[PBEsol] WC (space group P6₃mc), (0001) plane strained biaxially by +1%: cell volume per atom = 12.5 Å^3/atom; vs experimental value: unstrained WC (P-6m2): volume = 10.38 Å³/atom (300 K, diffraction)
[EAM (force field)] PtAg₃ (space group Pm3̄m), (001) plane strained biaxially by +1.5%: cell volume per atom = 16.1 Å^3/atom
[GLLB-SC] CsPbFBr₂ (space group P4/mmm): conduction-band effective mass = 0.26 m0
[r2SCAN] CoAgCu₂ (space group Pmm2): calculated energy gap = 0.00 eV
[LDA] Ti₂ZrMoSi₄ (space group Pm), uniaxially strained by +2.4% along [100]: electronic density of states near the Fermi level (within about 0.2 eV) = 0.515 states/eV per atom, E_strained − E_unstrained = 7.104 meV atom⁻¹, σ (uniaxial, tension positive) = 6.408 GPa
[LDA] TiSi₇C₈ (space group P3m1): lattice parameter a = 3.083 Å, cell length c = 20.37 Å, ρ = 3.372 g/cc, average nearest-neighbour interatomic distance = 1.886 Å, shortest Ti nearest-neighbour distance = 1.963 Å, longest center-to-vertex distance in the Ti coordination polyhedron = 2.043 Å
[PBEsol] MoAg (space group Cmmm), +2% uniaxial strain along [001]: lattice parameter a = 3.524 Å, length of lattice vector b = 3.899 Å, cell length c = 4.593 Å, ρ = 10.73 g/cc, average nearest-neighbour interatomic distance = 2.628 Å, shortest Ag nearest-neighbour distance = 2.628 Å
[PBE] LaTiAsO₆ (space group P312): cell volume per atom = 13.0 Å^3/atom
[MACE-MPA-0 (machine-learned potential)] antiperovskite La₃InN: heat of formation = -0.90 eV atom⁻¹
[SevenNet-l3i5 (machine-learned potential)] NaHF₂ (space group R3̄m): cell volume per atom = 12.4 Å^3/atom; vs experimental value: volume = 11.98 Å³/atom (diffraction)
[GW (G₀W₀@LDA)] rutile-type ZrO₂: calculated energy gap = 5.30 eV; vs experimental value: ZrO2 (phase not stated): band gap = 5.8 eV
[PBE] Mn₃Fe₂O₅ (space group R3̄m): net spin moment = 2.20 μB/atom
[PET-OMAD-S (machine-learned potential)] SnAsGe₂ (space group Pmm2), at p = 2 GPa: cell volume per atom = 20.3 Å^3/atom
[r2SCAN] 2H-WSSe (space group P6₃mc), (0001) plane strained biaxially by +2% (remark: doubtful): conduction-band effective mass = 0.54 m0
[PBEsol] Cu: total density of states (TDOS) at E_F = 0.299 states/eV per atom, average Fermi velocity = 10.89 10⁵ m/s, Hill-averaged shear modulus G_H = 61.67 GPa, polycrystalline Young's modulus (Hill) = 165.3 GPa, stiffness matrix element C11 = 214.3 GPa, stiffness matrix element C12 = 151.3 GPa; vs experimental value: shear modulus = 46 GPa (fcc), Young's modulus = 130 GPa (soft), C11 = 168.4 GPa (single crystal, 300 K), C12 = 124.9 GPa (single crystal, extrapolated to 0 K)
[LDA] FeGeSi (space group Fmmm), under biaxial strain of +3% in the (001) plane, other dimensions fixed: net spin moment = 0.00 μB/atom
[PBEsol] Fe2Pd4GeSi (space group P4/mmm) (remark: not the ground state): electronic density of states near the Fermi level (within about 0.2 eV) = 0.978 states/eV per atom, spin polarization near the Fermi level = -64.61 %, maximum spin magnetic moment on a single atom = 2.637 μ_B
[r2SCAN] B2 MgAg (space group Pm3̄m): electronic density of states near the Fermi level (within about 0.2 eV) = 0.268 states/eV per atom, average Fermi velocity = 13.27 10⁵ m/s, polarization-averaged intraband plasma energy = 8.644 eV, direction-averaged resistivity scaling figure of merit (ρ_0λ) = 9.215 10⁻¹⁶ Ω m²
[PBEsol] Li₈WO₆ (space group R3̄), (0001) plane strained biaxially by -1.5% (remark: doubtful): electronic density of states near the Fermi level (within about 0.4 eV) = 0.436 states/eV per atom
[PBE] Cs₂SnI₆ double perovskite: calculated energy gap = 0.26 eV
[PBEsol] RhBi₂ (space group P2₁/c), (001) plane strained biaxially by +1.5%: cell volume per atom = 24.6 Å^3/atom; vs experimental value: unstrained RhBi2 (P21/c): volume = 24.14 Å³/atom (diffraction)
[r2SCAN] Hf₂NbO₆ (space group P3̄m1): heat of formation = -3.31 eV atom⁻¹
[HSE06] CrSBr, nanosheet, uniaxial strain of +1.2% in the sheet plane, transverse to the shortest primitive vector: net spin moment = 1.00 μB/atom
[SevenNet-0 (machine-learned potential)] Ga4PAs3 (space group Amm2): bulk modulus = 64 GPa